Computed values

Within PBEsol, cubic Ti6Ga2O (Fm-3m, cubic) (remark: without LO-TO splitting) is found to have a highest zone-center phonon frequency of 517 cm-1.
trigonal SnSi3 (P3m1, trigonal) (-2% strain applied along the [0001] axis) was studied in PBEsol (remark: without LO-TO splitting), where its highest zone-center phonon frequency equals 470 cm-1.
orthorhombic Ge3Si (Pmma, orthorhombic) (+1.5% (010) biaxial strain) was studied in PBEsol (remark: without LO-TO splitting), where its highest zone-center phonon frequency equals 386 cm-1.
orthorhombic TiWSi4 (F222, orthorhombic) was studied in PBEsol (remark: without LO-TO splitting), where its highest zone-center phonon frequency equals 453 cm-1.
Within PBEsol, B5P4Sb (Imm2) (remark: without LO-TO splitting) is found to have a highest zone-center phonon frequency of 798 cm-1.
rhombohedral Hf2WAl3 (R-3m, rhombohedral) (-1.5% strain applied along the [0001] axis) was studied in HSE06 (remark: without LO-TO splitting), where its highest zone-center phonon frequency equals 486 cm-1.
Within PBEsol, orthorhombic AlB3AsSb3 (Pmm2, orthorhombic) (remark: without LO-TO splitting) is found to have a highest zone-center phonon frequency of 601 cm-1.
Within PET-MAD-S 1.6 (machine-learned potential), tetragonal CdAl2SiN4 (I-42m, tetragonal) (under an applied pressure of 10 GPa) (remark: without LO-TO splitting) is found to have a highest zone-center phonon frequency of 880 cm-1.
monoclinic SnSi3Ge6 (Cm, monoclinic) ([010]–[100] shear strain: +1.12%) was studied in HSE06 (remark: without LO-TO splitting), where its highest zone-center phonon frequency equals 406 cm-1.
Within PBEsol, tetragonal VTaNb (I4mm, tetragonal) (remark: without LO-TO splitting) is found to have a highest zone-center phonon frequency of 212 cm-1.
hexagonal-diamond germanium (P63/mmc, hexagonal) ([0001]–[11-20] shear strain: +1.5%) was studied in r2SCAN (remark: without LO-TO splitting), where its highest zone-center phonon frequency equals 295 cm-1. Measurements on unstrained Ge (4-layer polytype, P63/mmc) find a highest zone-centre phonon of 299 cm⁻¹ (powder, Raman).
hexagonal FeGaO3 (gallium ferrite) (P63/mmc, hexagonal) was studied in r2SCAN (remark: not the ground state; without LO-TO splitting), where its highest zone-center phonon frequency equals 677 cm-1.
Within PBEsol, tetragonal MgCd2S2Se (I-4m2, tetragonal) (+0.8% (001) biaxial strain) (remark: without LO-TO splitting) is found to have a highest zone-center phonon frequency of 336 cm-1.
Within SevenNet-l3i5 (machine-learned potential), Sr2CdO3 (Imm2) (+0.8% biaxial strain in the (001) plane) (remark: without LO-TO splitting) is found to have a highest zone-center phonon frequency of 426 cm-1.
Within LDA, cubic Cu2S (cuprous sulfide) (Pn-3m, cubic) (remark: without LO-TO splitting) is found to have a highest zone-center phonon frequency of 464 cm-1.
Cd3ZnS3Te (P3m1) was studied in optB88-vdW (remark: without LO-TO splitting), where its highest zone-center phonon frequency equals 309 cm-1.